[B3LYP] Chevrel-phase Li2Mo3S4: E_f = -1.1 eV/atom
[r2SCAN with independent particles and HSE06's gap, at 589 nm] KVMoO6 in Cc, gap: HSE06, wavelength: 589, thickness: 500: sub-direct-gap refractive index n(589 nm) = 2.26, birefringence at 589 nm (if below the direct band gap) = 0.228
[r2SCAN+rVV10] K3BP2 in C2/c: calculated band-gap energy = 2.0 eV
[r2SCAN meta-GGA] NaScAs2O7 in C2: magnetic moment = 0.0 μB/atom
[HSE06 hybrid DFT] La2(CN2)3 in R-3c: calculated smallest direct gap = 5.00 eV
[r2SCAN meta-GGA] LiSr2SbO in P4/mmm: conduction-band density of states effective mass = 0.20 m_0, lightest principal electron mass = 0.10 m_0, heaviest principal electron mass = 0.32 m_0, vertical energy gap from the conduction band edge to the next band up = 1.48 eV, hole DOS mass = 0.28 m_0, mh* along the lightest direction = 0.07 m_0
[r2SCAN+rVV10] Sr2HgO2I2 in C2/m: cell volume per atom = 26 A^3/atom
[r2SCAN meta-GGA] AgC4N3 in Ima2: ε_inf = 3.34
[HSE06 hybrid DFT] Mg3TaON3 in Cm: calculated smallest direct gap = 2.07 eV, calculated E_gap with SO coupling = 1.96 eV
[r2SCAN meta-GGA] anti-Ruddlesden–Popper Ca4As2O in I4/mmm: mean linear thermal expansion coefficient at 300 K within the full quasi-harmonic approximation (r2SCAN) = 18.1 ppm/K, r²SCAN percentage of the remaining modes' thermal expansion offset at 300 K by modes that stiffen with increasing volume = 0.0 %, r2SCAN adiabatic barocaloric coefficient dT/dp at 300 K = 8.5 K/GPa
[r2SCAN meta-GGA] AlTi3S6 in C2/m: calculated density = 3.33 g/cm^3, energy above the lowest-energy combination of other phases = 76 meV atom⁻¹, E_coh = 5.00 eV/atom, DOS at the Fermi level = 0.12 per eV per atom
[r2SCAN meta-GGA] Cs2PdI2Cl4 in I4/mmm: hole effective mass in the heaviest direction = 1.745 m_0, energy separation between the highest and second-highest valence bands at the VBM k-point = 0.00 eV, largest effective mass of either carrier type along any direction = 3.62 m_0, greater of the density-of-states masses mde and mdh = 5.29 m_0
[DFT (PBEsol)] Pd2BiSb in P-6m2: cell volume per atom = 21 A^3/atom
[phonons alone in PBEsol, at 300 K] Zr2AlC MAX phase: electronic mean free path ℓ at T = 300 K = 9.8 nm
[r2SCAN meta-GGA] Li4Au2InSn in R3m: width of the transparency window above the lowest plasmon = 0.00 eV, spectral width of the hyperbolic region = 0.00 eV, CIELAB chroma C*ab = 59, CIE L* = 89, CIE a* = -10, b* value = 58
[DFT (PBEsol)] Ra3Al2N4 in Pnna: cell volume per atom = 18 A^3/atom
[r2SCAN meta-GGA] Th3Sb4 in I-43d: calculated density = 9.27 g/cm^3, energy above the lowest-energy combination of other phases = -88 meV atom⁻¹, E_coh = 5.11 eV/atom
[HSE06 hybrid DFT] LiMnBi in P4/nmm: calculated smallest direct gap = 1.58 eV
[r2SCAN meta-GGA] LiRh2Al in Fm-3m: E_f = -0.7 eV/atom
[r2SCAN+rVV10] Cs3HgAsS in P63mc: calculated density = 3.96 g/cm^3, energy above the lowest-energy combination of other phases = 137 meV atom⁻¹, E_coh = 2.27 eV/atom
[r2SCAN+D4] Nb2O4(TeO3) in C2: cell volume per atom = 13 A^3/atom
[r2SCAN meta-GGA] SrAcAlO4 in I4mm: ε_inf = 3.87, wavenumber of the lowest optical phonon at the Γ point = 113 cm^-1, highest phonon frequency at Γ with the non-analytical term correction = 671 cm^-1, average frequency of the IR-active modes = 215 cm^-1
[DFT (PBEsol)] ThPtP in P-6m2: cell volume per atom = 20 A^3/atom
[r2SCAN meta-GGA] Li2PdSi2 in I41/amd: calculated density = 4.04 g/cm^3, energy above the lowest-energy combination of other phases = 53 meV atom⁻¹, E_coh = 3.71 eV/atom, DOS at the Fermi level = 0.30 per eV per atom
[HSE06 hybrid DFT] Rb3RhF6 in Fm-3m: calculated band-gap energy = 4.8 eV
[r2SCAN meta-GGA] Na3HS in R-3c: calculated smallest direct gap = 3.89 eV
[r2SCAN+rVV10] AgAlS2 in R-3m: cell volume per atom = 19 A^3/atom [experiment: AgAlS2 (P3m1): volume 18.14 Å³/atom (diffraction)]
[a relaxation time of 10 fs in r2SCAN with spin-orbit coupling] rhombohedral CdUO4, temperature: 600, doping: 20: n-type PF_max (600 K, τ = 10 fs) = 21.7 μW/(cm K²), peak thermoelectric power factor (PF) for holes at 600 K with a constant relaxation time of 10 fs = 51.2 μW/(cm K²)
[r2SCAN+rVV10] KTlO in P21/m: E_f = -1.1 eV/atom
[DFT (PBEsol)] LiCoTe2 in P-3m1: ω_log = 15.6 meV, electron–phonon coupling constant times mean square phonon energy = 103 meV²
[r2SCAN+rVV10] LiBiSe2 in R-3m: magnetic moment = 0.0 μB/atom
[r2SCAN+rVV10] LiNbWO6 in R3: magnetic moment = 0.0 μB/atom